First-principles data

[DFT-r2SCAN] Cs₃Ag₂Cl₂Br₃ (space group I4/mmm, tetragonal), +2% uniaxial strain along [110], other dimensions held (remark: without LO-TO splitting): top zone-centre optical mode = 190 1/cm
[MACE-MPA-0 (machine-learned potential)] B33 NiTi (space group Cmcm), -1.5% biaxial strain in the (001) plane, other dimensions held: lowest zone-center optical phonon frequency (negative if imaginary) = 135.4 1/cm
[PET-OMat-S (machine-learned potential)] Be₂Hg₂Zn₃Te₇ (space group R3m, rhombohedral): formation enthalpy = -0.30 eV per atom
[DD-PBE0] fergusonite LaNbO4 (space group C2/c), +2.4% biaxial strain in the (001) plane, other dimensions held: calculated lowest direct bandgap = 6.135 eV; vs experimental value: unstrained LaNbO4 (monoclinic fergusonite, C2/c): band gap = 4.35 eV (powder, UV-vis diffuse reflectance)
[r2SCAN+rVV10] D019 WCo₃, -3% biaxial strain in the (0001) plane: magnetization M = 0.43 μB per atom
[mBJ] AgMn₂GaTe₄ (space group I-42m, tetragonal): largest local magnetic moment (spin contribution) = 4.181 μ_B
[MACE-MPA-0 (machine-learned potential)] Zn₂La₂CuAgP₄ (space group Cm, monoclinic): lowest zone-center optical phonon frequency (negative if imaginary) = 69.72 1/cm
[DFT-r2SCAN] TiNbCN (space group P4mm): atomic volume = 10.5 Å³ per atom
[MACE-MPA-0 (machine-learned potential)] Ti6InGa (space group P-6m2): modulus of rigidity (Hill average) = 21.04 GPa, Young's modulus (Voigt–Reuss–Hill average) = 59.61 GPa, C11 = 141.4 GPa, C12 = 135.5 GPa, C13 = 76.22 GPa, C33 = 216.3 GPa
[DFT-PBEsol] Ag3InGa2S6 (space group C2/m) (remark: doubtful: it relaxed to a cell whose proportions differ from the given one's by over 8%): direction-averaged hole mass mh (harmonic mean) = 0.590 m_0, modulus of rigidity (Hill average) = 14.44 GPa, Young's modulus (Voigt–Reuss–Hill average) = 40.48 GPa, Γ-point frequency of the computational cell's topmost phonon branch = 393.8 1/cm, alloy formation enthalpy from the R-3m parent compounds AgGaS₂ and AgInS₂ = 6.108 meV atom⁻¹, Poisson's ratio (Hill) = 0.402
[DFT-PBEsol] BaAuIn₂Ge (space group I4mm, tetragonal): calculated Eg = 0.00 eV
[PET-OMat-S (machine-learned potential)] LaPd₄Zn (space group Cmmm, orthorhombic), -4.5% biaxial strain in the (100) plane: lowest zone-center optical phonon frequency (negative if imaginary) = 52.16 1/cm
[WC] Pd3Zn (space group Pm-3m), +1.5% biaxial strain in the (001) plane, other dimensions held (remark: without LO-TO splitting): top zone-centre optical mode = 216 1/cm
[DFT-PBEsol] Co2PtNi (space group I4/mmm): atomic volume = 11.7 Å³ per atom
[DFT-PBEsol] Hf₄AuZnN₂ (space group P-6m2, hexagonal): lowest zone-center optical phonon frequency (negative if imaginary) = 45.15 1/cm
[DFT-PBEsol] Al₄Pb (space group I4/m, tetragonal): atomic volume = 19.7 Å³ per atom